{"formula": "FeTe2O5Br", "sg": "P21/c", "measured": "volume = 16.67 Å³/atom (291 K, diffraction)", "xc": "r2SCANh", "volume [Å^3/atom]": 17.0}
{"formula": "thallium lead iodide", "sg": "Cmcm", "measured": "a = 4.622, b = 14.871, c = 11.814 Å (295 K, powder X-ray diffraction, on the paper's own axes)", "xc": "BEEF-vdW", "unit-cell parameter a [angstrom]": 4.762, "unit cell dimension b [angstrom]": 15.704, "c lattice constant [angstrom]": 12.207}
{"formula": "ZrTe₃O₈", "sg": "Ia-3", "measured": "volume = 15.06 Å³/atom (293 K, diffraction)", "xc": "revPBE+D3", "volume [Å^3/atom]": 14.7}
{"formula": "InF3", "sg": "R-3c", "measured": "volume = 15.19 Å³/atom (diffraction)", "xc": "hybrid DFT (HSE06)", "volume [Å^3/atom]": 16.4}
{"formula": "Cr2(SO4)3", "sg": "R-3", "xc": "revPBE+D3", "remark": "D3 may have made this false", "site-resolved spin magnetic moment of Cr [μB]": 2.42}
{"formula": "LaNi₁₂B₆ (lanthanum nickel boride)", "sg": "Cmc2₁", "xc": "r2SCAN0", "enthalpy of formation [eV/atom]": -0.26}
{"formula": "orthorhombic strontium plumbate", "sg": "Pnma", "measured": "a = 5.964, b = 8.32, c = 5.86 Å (diffraction, on the paper's own axes)", "xc": "r2SCANh", "unit-cell parameter a [angstrom]": 5.978, "unit cell dimension b [angstrom]": 8.319, "c lattice constant [angstrom]": 5.853}
{"formula": "paratellurite (tellurium dioxide)", "measured": "formation enthalpy = -322.6 kJ/mol (298 K)", "xc": "HSEsol", "enthalpy of formation [eV/atom]": -1.01}
{"formula": "cuprous chromite", "sg": "R-3m", "measured": "C33 = 470 GPa (experimental value quoted from Aktas et al.)", "xc": "PBE0", "elastic stiffness c33 [GPa]": 486, "elastic stiffness c44 [GPa]": 28.6, "elastic stiffness c66 [GPa]": 87.0}
{"formula": "Pt5Se4", "sg": "P21/c", "measured": "a = 6.577, b = 4.61, c = 11.122 Å (X-ray diffraction, on the paper's own axes)", "xc": "r2SCAN+rVV10", "unit-cell parameter a [angstrom]": 6.602, "unit cell dimension b [angstrom]": 4.623, "c lattice constant [angstrom]": 11.162, "angle between the a and c axes [degrees]": 101.55}
{"formula": "Tm₂ZnS₄ (thulium zinc sulfide)", "sg": "Pnma", "case": "using the r²SCAN-relaxed structure", "measured": "band gap = 3.6 eV (olivine type)", "xc": "B3LYP", "remark": "4f levels left out", "calculated band gap [eV]": 3.76}
{"formula": "alpha-divanadium carbide", "measured": "V2C (phase not stated): formation enthalpy = -147.5 kJ/mol (298 K)", "xc": "revPBE+D3", "enthalpy of formation [eV/atom]": -0.49}
{"formula": "Na₃Sn₂ClF₆", "sg": "R-3c", "measured": "optical gap = 3.88 eV (UV-vis-NIR diffuse reflectance edge)", "xc": "r2SCANh", "calculated band gap [eV]": 4.28}
{"formula": "perovskite strontium germanate", "xc": "AM05", "unit-cell parameter a [angstrom]": 3.806}
{"formula": "skutterudite CeOs₄P₁₂", "xc": "PBEsol, at 300 K with vibrations, on the crystal relaxed again in that", "volume [Å^3/atom]": 15.4}
{"formula": "BaNd₂Ti₃O₁₀ (barium neodymium titanium oxide)", "sg": "P2₁/m", "xc": "B3LYP", "remark": "it relaxed far from the starting structure; 4f levels left out", "calculated band gap [eV]": 4.22}